Simulation summary

Calculations on WTi2S2Se4 (P3m1) (biaxially strained by -2% in the (0001) plane) with r2SCAN+D3(BJ) yield a volume per atom of 20.5 Å³/atom.
With PET-OMat-S (machine-learned potential), we obtain for Cu3NbS3Se (R3m) a volume per atom of 21.5 Å³/atom.
Calculations on AuI (Cmcm) with PET-OMat-S+D3(BJ) (machine-learned potential) yield a volume per atom of 32.8 Å³/atom. Experiment gives AuI (P42/ncm) a volume of 32.48 Å³/atom (diffraction).
With MACE-MPA-0 (machine-learned potential), we obtain for Pd5AuSn4 (Immm) a volume per atom of 19.7 Å³/atom.